Within PET-OMat-S (machine-learned potential), Ti2TaMoRh2 [P4mm] (on the lattice of Ti2TaMoCu2) is found to have a bulk elastic modulus of 206 GPa. CeGd2In3 [P4/mmm] was studied in PET-OMat-S (machine-learned potential), where its bulk elastic modulus equals 40 GPa. gamma titanium aluminide was studied in rev-vdW-DF2, where its bulk elastic modulus equals 117 GPa. When TiAl (γ, P4/mmm) is measured, the bulk modulus is 110 GPa (298 K). HfNbO4 [C2/m, #12] was studied in PET-OMat-S (machine-learned potential), where its bulk elastic modulus equals 168 GPa. Within HSE06, Rb2PdNiH6 [P-3m1] (on the lattice of K2PdNiH6) is found to have a bulk elastic modulus of 36 GPa. tetragonal TaIr$_3$ intermetallic [I4/mmm] was studied in HSE06, where its bulk elastic modulus equals 359 GPa. cubic LiVPtCd intermetallic [F$\bar{4}$3m] was studied in HSE06, where its bulk elastic modulus equals 138 GPa. B2 TiCo was studied in LDA (remark: doubtful), where its bulk elastic modulus equals 214 GPa. Experiment gives it a bulk modulus of 154 GPa. Within MACE-MPA-0 (machine-learned potential), tetragonal Be1 N2 O1 Zn3 [P4/mmm] is found to have a bulk elastic modulus of 148 GPa. Within SevenNet-0+D3(BJ) (machine-learned potential), K2LaYO4 [P2/m] is found to have a bulk elastic modulus of 78 GPa. Within PET-OMAD-S (machine-learned potential), orthorhombic S1 Sb1 Sc2 [Pmmn] is found to have a bulk elastic modulus of 77 GPa. Within MACE-MPA-0 (machine-learned potential), monoclinic Au$_2$GaTe$_3$ (gold gallium telluride) [Cc] is found to have a bulk elastic modulus of 47 GPa. orthorhombic Au1 La1 O1 S1 [Cmme] was studied in SevenNet-0 (machine-learned potential), where its bulk elastic modulus equals 73 GPa. Within PBEsol, tetragonal LiAgWO$_4$ (lithium silver tungsten oxide) [I$\bar{4}$] is found to have a bulk elastic modulus of 39 GPa. Within vdW-DF2, tetragonal MgNiN (magnesium nickel nitride) [P4/mmm] is found to have a bulk elastic modulus of 120 GPa. tetragonal calcium thioaluminate [I4/m] was studied in PET-MAD-S 1.6 (machine-learned potential), where its bulk elastic modulus equals 28 GPa. tetragonal MoCoSi (molybdenum cobalt silicide) [P4/nmm] was studied in HSE06, where its bulk elastic modulus equals 267 GPa. tetragonal Ag$_4$NpO$_5$ (silver neptunium oxide) [I4/m] was studied in BEEF-vdW, where its bulk elastic modulus equals 68 GPa. tetragonal B4 In1 P1 Sb4 [I$\bar{4}$] was studied in PBEsol, where its bulk elastic modulus equals 95 GPa. CaCoNiGe2 [I-4m2] was studied in r2SCAN, where its bulk elastic modulus equals 96 GPa. tetragonal V$_5$Ru$_4$Co intermetallic [P4/mmm] was studied in PET-OMat-S (machine-learned potential), where its bulk elastic modulus equals 214 GPa. monoclinic Be1 P1 Pb1 Sb1 [Cc] was studied in HSE06, where its bulk elastic modulus equals 59 GPa. monoclinic TiNi$_3$ intermetallic [P2$_1$/m] was studied in MEAM (force field), where its bulk elastic modulus equals 147 GPa. orthorhombic TaIr$_2$ intermetallic [Cmmm] was studied in PET-OMat-S (machine-learned potential), where its bulk elastic modulus equals 290 GPa.